Simulation summary

We ran RPBE on CaCu5-type lanthanum pentanickel and found that its formation energy is -0.28 eV per atom. In experiments on it, the formation enthalpy is -159.1 kJ/mol (298 K, HCl solution calorimetry).
When α-manganese(II,III) oxide is calculated with revPBE+D3 (remark: D3 may have made this false; in its own antiferromagnetic order), the total magnetic moment per atom is 0.00 Bohr magnetons per atom. In experiments on it, the saturation moment per atom is 0.264 μB (body-centred tetragonal).
We ran r²SCAN, corrected for spin-orbit coupling on Ni3Ti-type HfPd₃ and found that its formation energy is -0.88 eV per atom. In experiments on it, the formation enthalpy is -354 kJ/mol (powder, direct synthesis calorimetry).
We ran BLYP on gadolinium gallium garnet (Gd₃Ga₅O₁₂) and found that its spin magnetic moment μ_S on the gadolinium atom is 6.83 Bohr magnetons.
When matlockite-type strontium fluorochloride is calculated with LDA, the bulk modulus is 64 GPa. In the lab, it shows a bulk modulus of 61 GPa.
When LaRu4P12 (space group Im-3) is calculated with r2SCAN, the lattice parameter a is 8.085 angstrom. Experiment gives it a = 8.06 Å (powder).
When CrS (space group C2/c) is calculated with r²SCAN+rVV10, the spin magnetic moment μ_S on the chromium atom is 3.29 Bohr magnetons. When it is measured, the ordered moment is 3.4 μB (for Cr, 77 K).
When siderite (iron carbonate) (space group No. 167) is calculated with optB88-vdW, under hydrostatic pressure, the bulk modulus is 112 GPa. Experimentally, FeCO3 (R-3c) has a bulk modulus of 123.7 GPa (siderite, isotropic polycrystal average).
We ran HSE06 on fluorite uranium dioxide and found that its calculated energy band gap is 2.44 eV. In experiments on it, the band gap is 2.1 eV (fluorite (cubic), single crystal, spectroscopic ellipsometry).
When B2 ScRu is calculated with B3LYP, the lattice parameter a is 3.221 angstrom. As measured, it has a = 3.203 Å (experimental lattice constant quoted from earlier work).
When zinc germanate (space group No. 148) is calculated with MS2, the calculated lowest direct bandgap is 2.29 eV. In experiments on it, the band gap is 4.68 eV.
We ran DD-r²SCANH with spin-orbit coupling on SrAl2O4 (space group P21) (on the r2SCAN structure) and found that its calculated lowest direct bandgap is 8.11 eV. As measured, it has an optical gap of 6.5 eV (onset of fundamental absorption in VUV spectra).
When Pb2NbO2(SeO3)2Cl (space group P21) is calculated with revPBE (remark: it relaxed far from the starting structure), the lattice parameter a is 9.337 angstrom, the unit-cell parameter b is 5.575 angstrom, the lattice parameter c is 11.199 angstrom and the unit-cell angle β is 113.72 deg.
We ran revPBE+D3 on CaTiSiO5 (space group C2/c) and found that its formation energy is -3.02 eV per atom. As measured, CaTiSiO5 (sphene) has a formation enthalpy of -2603.3 kJ/mol (298 K).
When rock salt nickel oxide (on the r2SCAN+U structure) is calculated with RPA, the crystal cohesive energy is 4.48 eV per atom. Experimentally, it has a cohesive energy of 915 kJ/mol (heats of formation).
When ThOS (space group P4/nmm) is calculated with MS2, the formation energy is -3.13 eV per atom.
We ran optB86b-vdW on orthorhombic chromium arsenide and found that its C33 is 164 GPa, its C44 is 53.5 GPa and its C66 is 121 GPa.
We ran r2SCAN on kamiokite (Fe₂Mo₃O₈) and found that its lattice parameter a is 5.772 angstrom and its lattice parameter c is 9.926 angstrom. Measurements on Fe2Mo3O8 (P63mc) find a = 5.782, c = 10.07 Å (single crystal, 300 K, synchrotron single-crystal XRD).
We ran DD-RSH-CAM with spin-orbit coupling on chalcopyrite copper gallium telluride (space group No. 122) (on the r2SCAN+rVV10 structure) and found that its calculated lowest direct bandgap is 1.47 eV. Measurements on it find a band gap of 1.24 eV (at about 300 K).
When α-sodium metavanadate (space group No. 15) is calculated with r2SCAN, the crystal cohesive energy is 5.35 eV per atom.
We ran AM05 on D03 Fe₃Ga (space group No. 225) and found that its lattice parameter a is 5.660 angstrom. As measured, it has a = 5.812 Å.
We ran RPBE on hexagonal close-packed zinc (remark: without LO-TO splitting) and found that its highest-frequency Γ mode without LO–TO splitting is 118 1/cm. Experiment gives it a highest zone-centre phonon of 4.57 THz (hcp, 80 K, Γ3+ mode).
We ran PBEsol on chromium(III) oxychloride (space group No. 59) and found that its C33 is 5.1 GPa, its C44 is 2.0 GPa and its C66 is 38.6 GPa.
When 9R-BaRuO3 (space group R-3m) is calculated with r²SCAN+D4, the formation energy is -2.08 eV per atom.